{"compound": "SnGe2Te3", "space_group": "C2/m", "method": "DFT (LDA)", "cell volume per atom [Å³/atom]": 27.1}
{"compound": "SnFeRu2", "space_group": "Fm-3m", "method": "DFT-PBEsol", "cell volume per atom [Å³/atom]": 14.5, "experimental value": "volume 14.91 Å³/atom (diffraction)"}
{"compound": "ordered Mg0.4Cd0.6O", "space_group": "R3m", "method": "DFT-PBEsol", "cell volume per atom [Å³/atom]": 14.5}
{"compound": "SnZrO4", "space_group": "I-4m2", "method": "PET-OMat-S (machine-learned potential)", "cell volume per atom [Å³/atom]": 14.5}
{"compound": "ZrAg2BaTe4", "space_group": "Cmm2", "system": "ε_[010] = -0.5%, uniaxial", "method": "PET-OMAD-S (machine-learned potential)", "cell volume per atom [Å³/atom]": 32.8}
{"compound": "nickel(II) oxide", "space_group": "Cmcm", "method": "rigid-ion Morse (force field)", "cell volume per atom [Å³/atom]": 9.2, "experimental value": "NiO (Fm-3m): volume 9.12 Å³/atom (diffraction)"}
{"compound": "GeBi3SbS7", "space_group": "P3m1", "method": "rev-vdW-DF2", "cell volume per atom [Å³/atom]": 25.1}
{"compound": "Rb3MnF6", "space_group": "P-1", "method": "PBE+U", "cell volume per atom [Å³/atom]": 19.4}
{"compound": "In3V3As8", "space_group": "Pm", "method": "DFT-PBE", "cell volume per atom [Å³/atom]": 24.8}
{"compound": "InGaAsBi", "space_group": "P3m1", "method": "DFT-PBE", "cell volume per atom [Å³/atom]": 31.6}
{"compound": "Ta3AlC2", "space_group": "P63/mmc", "method": "PET-MAD-S 1.6 (machine-learned potential)", "cell volume per atom [Å³/atom]": 13.2, "experimental value": "volume 13.18 Å³/atom (293 K, diffraction)"}
{"compound": "Sb2Al2P3As", "space_group": "Amm2", "method": "DFT-PBE", "cell volume per atom [Å³/atom]": 25.6}
{"compound": "In2PI", "space_group": "P-6m2", "system": "pressurized to 1 GPa", "method": "DFT (LDA)", "cell volume per atom [Å³/atom]": 33.1}
{"compound": "vanadium(V) oxide", "space_group": "Pmmn", "method": "DFT (LDA)", "cell volume per atom [Å³/atom]": 11.6, "experimental value": "volume 12.91 Å³/atom (diffraction)"}
{"compound": "Ta2CaSrO6", "space_group": "P4/mmm", "method": "DFT-PBE", "cell volume per atom [Å³/atom]": 13.2}
{"compound": "ordered Al0.25Ga0.75P", "space_group": "P-43m", "system": "ε_biax = -3% in the (001) plane", "method": "DFT-PBEsol", "cell volume per atom [Å³/atom]": 19.5}